Simulation summary

Q: What does hybrid DFT (HSE06) give for Cu2BeO3 in I-4m2, no. 119?
A: The calculated band gap is 2.81 eV.

Q: What does hybrid DFT (HSE06) give for LiAg5I6 in P3m1, no. 156?
A: The calculated band gap is 2.72 eV.

Task: estimate the DFT (r2SCAN) result for MgPH2Br in I212121.
Answer: calculated band gap 4.02 eV

Task: estimate the DFT (PBE) result for HoBi2O4Cl in P4/mmm, no. 123 (remark: 4f levels left out).
Answer: calculated band gap 1.47 eV

Task: estimate the HSE06+D3 result for BaZr2SnSe6 in P2_1/m, no. 11.
Answer: calculated band gap 0.75 eV

Q: What does hybrid DFT (HSE06) give for Ba3In2O6 in I4/mmm?
A: The calculated band gap is 2.10 eV.
In the lab, it shows a band gap of 2.8 eV (tetragonal, powder).

Task: estimate the DFT (PBE) result for SmMgZn4 in F-43m, no. 216 (remark: 4f levels left out).
Answer: calculated band gap 0.00 eV

Task: estimate the DFT (PBE) result for K2LiYH5 in P4/nmm.
Answer: calculated band gap 0.00 eV

Task: estimate the an optimally tuned hybrid result for rock-salt potassium fluoride.
Answer: calculated band gap 11.56 eV
Measurements on it find a band gap of 10.7 eV (rocksalt).

Task: estimate the r2SCAN+rVV10 result for Ni6GeBi3S4 in Cm, no. 8.
Answer: calculated band gap 0.00 eV

Task: estimate the DFT (PBE) result for LuZr3 in Pm-3m, no. 221.
Answer: calculated band gap 0.00 eV

Task: estimate the hybrid DFT (HSE06) result for LiBe(SO4)F in P-1, no. 2.
Answer: calculated band gap 8.44 eV

Task: estimate the PBE0 result for BaZr2F10 in C2/m.
Answer: calculated band gap 9.85 eV

Task: estimate the r2SCAN+U result for elpasolite Cs2KCrF6.
Answer: calculated band gap 4.21 eV

Task: estimate the hybrid DFT (HSE06) result for Tl2HgTiSe4 in Fddd.
Answer: calculated band gap 2.22 eV

Task: estimate the r2SCANh result for Mg5CdS6 in P3m1, no. 156.
Answer: calculated band gap 3.58 eV

Q: What does hybrid DFT (HSE06) give for diphosphorus triselenide (P2Se3) in I2_13, no. 199?
A: The calculated band gap is 2.61 eV.

Task: estimate the hybrid DFT (HSE06) result for CsMgH3 in R-3m, no. 166.
Answer: calculated band gap 3.68 eV

Q: What does DD-r2SCANH give for elpasolite K2NaScF6 in Fm-3m?
A: The calculated band gap is 13.00 eV.

Q: What does DFT (PBE) give for ReBe3 in P6_3/mmc, no. 194?
A: The calculated band gap is 0.00 eV.

Task: estimate the DD-r2SCANH with spin-orbit coupling result for Cu5ScS4 in P-42m, no. 111.
Answer: calculated band gap 1.86 eV

Q: What does DFT (r2SCAN) give for Ti2NiAl7 in I4/mmm?
A: The calculated band gap is 0.00 eV.

Q: What does DFT (r2SCAN) give for Li2NdCd in Fm-3m, no. 225 (remark: 4f levels left out)?
A: The calculated band gap is 0.00 eV.

Q: What does hybrid DFT (HSE06) give for NaTl2MoF6 in Fm-3m, no. 225?
A: The calculated band gap is 2.90 eV.